| formula | symmetry | case | theory | remark | highest phonon wavenumber at q = 0 (without LO–TO splitting) [cm^-1] | measured |
|---|---|---|---|---|---|---|
| W2MnCr3 | Amm2 | - | r2SCAN meta-GGA | without LO-TO splitting | 321 | - |
| Pt5Au | P4/mmm | biaxial ε_∥ = +2.4%, (001) plane | DFT (PBEsol) | without LO-TO splitting | 190 | - |
| AlGaPBi | Cc | - | MACE-MPA-0 (machine-learned potential) | without LO-TO splitting | 375 | - |
| ordered Ba0.5Sr1.5CoPdN | Fmmm | under biaxial strain of +1% in the (010) plane, other dimensions fixed | r2SCAN meta-GGA | without LO-TO splitting | 787 | - |
| TiMoS2Te2 | P3m1 | sheared by +4.5% between the [11-20] and [0001] axes | r2SCAN+D3(BJ) | without LO-TO splitting | 403 | - |
| Lu2Ni2Ga | Immm | - | SevenNet-l3i5 (machine-learned potential) | without LO-TO splitting | 212 | - |
| wulfenite (lead molybdate) | - | under 6 GPa | r2SCAN meta-GGA | without LO-TO splitting | 895 | PbMoO4 (I41/a) at ambient pressure: highest zone-centre phonon = 866 cm⁻¹ (powder, Raman) |
| bismuth selenobromide (BiSeBr) | P21/m | sheared by +2.25% between the [010] and [100] axes | r2SCAN+D3(BJ) | without LO-TO splitting | 183 | BiSeBr (Pnma): highest zone-centre phonon = 180 cm⁻¹ (film, Raman) |
| Ag2ZnPbTe4 | I-42m | - | DFT-LDA | without LO-TO splitting | 189 | - |
| SnPb2O4 | P1 | +4.5% biaxial strain in the (001) plane, other dimensions held | rVV10 | without LO-TO splitting | 565 | - |
| ordered Cu2HgSi0.5Ge0.5S4 | Pm | -0.5% uniaxial deformation along [100] | r2SCAN meta-GGA | without LO-TO splitting | 502 | - |
| CaScSb | P4/nmm | - | DFT (PBEsol) | without LO-TO splitting | 241 | - |
| magnesium metasilicate (MgSiO3) | C2/m | biaxial ε_∥ = +2.4%, (001) plane | r2SCAN meta-GGA | without LO-TO splitting | 1034 | unstrained MgSiO3 (R-3): highest zone-centre phonon = 802 cm⁻¹ (powder, 293 K, Raman spectroscopy) |
| Zr4SnC2Sb | P-6m2 | - | DFT (PBEsol) | without LO-TO splitting | 562 | - |
| Ru3Si | Fm-3m | at the lattice parameters of Fe3Si | r2SCAN meta-GGA | without LO-TO splitting | 375 | - |
| Nb2Ni | P63/mmc | - | MACE-MPA-0 (machine-learned potential) | without LO-TO splitting | 175 | - |
| Hf3CO2 | Immm | - | CHGNet 0.3.0 (machine-learned potential) | without LO-TO splitting | 609 | - |
| SnGeSi | P3m1 | - | DFT-LDA | without LO-TO splitting | 461 | - |
| Sn3SSe2 | C2/c | - | r2SCAN meta-GGA | without LO-TO splitting | 172 | - |
| ordered Sn0.3Si0.7 | I-4m2 | under 1 GPa | PET-OMAD-S (machine-learned potential) | without LO-TO splitting | 473 | - |
| LiRhF4 | Cmmm | - | DFT (PBEsol) | without LO-TO splitting | 561 | - |
| Li2TiO3 | Cmmm | - | HSE06 hybrid DFT | without LO-TO splitting | 678 | - |
| AuSeO3 | P-1 | - | r2SCAN+D3(BJ) | without LO-TO splitting | 762 | - |
| HfPtCuIn | F-43m | - | PET-OMAD-S (machine-learned potential) | without LO-TO splitting | 155 | - |
| HfZr2O6 | Cm | - | r2SCAN+D3(BJ) | without LO-TO splitting | 780 | - |
| chalcopyrite magnesium silicon phosphide | I-42d | +2% uniaxial deformation along [110] | DFT (PBEsol) | without LO-TO splitting | 480 | - |
| Ba4TeSe3 | R-3m | - | r2SCAN meta-GGA | without LO-TO splitting | 158 | - |
| In4BAs2PSb2 | Cm | - | DFT (PBEsol) | without LO-TO splitting | 573 | - |
| CaMgPd6 | P4/mmm | - | DFT (PBEsol) | without LO-TO splitting | 270 | - |
| ordered Cs0.25Rb0.5K0.25H | Cmmm | - | PET-OMAD-S (machine-learned potential) | without LO-TO splitting | 699 | - |
| FePtNi | I4mm | biaxial ε_∥ = +2.4%, (110) plane | HSE06 hybrid DFT | doubtful: it relaxed to a cell whose proportions differ from the given one's by over 8%; without LO-TO splitting | 254 | - |
| TaRh2Al | P4/mmm | - | r2SCAN meta-GGA | without LO-TO splitting | 340 | - |